Calculated properties

crystal; space group; method; remark; result; experiment
Zr5Sn3; P63/mcm; HSE06+D3; -; "a 8.361 angstrom; lattice parameter c 5.660 angstrom"; a = 8.46, c = 5.78 Å (D8_8 type, single crystal, X-ray diffraction)
1T-TiS2; P-3m1; rev-vdW-DF2; -; "a 3.391 angstrom; lattice parameter c 5.666 angstrom"; a = 3.407, c = 5.689 Å
Pb5Ge3O11; P3; revPBE+D3; D3 may have made this false; "a 10.371 angstrom; lattice parameter c 10.806 angstrom"; a = 10.229, c = 10.663 Å (298 K, diffraction)
Li2GeO3; Cmc21; revPBE; -; "a 9.805 angstrom; cell length b 5.603 angstrom; lattice parameter c 4.987 angstrom"; a = 9.634, b = 5.481, c = 4.843 Å (diffraction, on the paper's own axes)
Co3O4; Fd-3m; PBE; -; a 8.102 angstrom; a = 8.09 Å (H1_1 (spinel type), diffraction)
Li2WO3(TeO3); No. 14; r2SCAN0; -; "a 5.363 angstrom; cell length b 12.899 angstrom; lattice parameter c 8.450 angstrom; β angle 124.82 °"; -
rock-salt BaO; Fm-3m; PBE; -; a 5.574 angstrom; a = 5.52 Å
cubic RbBH4; F-43m; r2SCAN+D4; -; a 6.895 angstrom; -
cubic Laves phase LuAl2; -; PBE; -; a 7.751 angstrom; a = 7.742 Å (powder XRD)
Zr2Co; No. 140; HSEsol; -; "a 6.281 angstrom; lattice parameter c 5.669 angstrom"; a = 6.367, c = 5.513 Å (CuAl2 type)
Ba2YGaTe5; Cmc21; BEEF-vdW; -; "a 4.534 angstrom; cell length b 20.666 angstrom; lattice parameter c 14.338 angstrom"; a = 4.441, b = 20.035, c = 14.053 Å (153 K, diffraction, on the paper's own axes)
EuCdGeSe4; Ama2; LDA; -; "a 10.423 angstrom; cell length b 10.233 angstrom; lattice parameter c 6.562 angstrom"; a = 10.752, b = 10.627, c = 6.674 Å (293 K, X-ray diffraction, on the paper's own axes)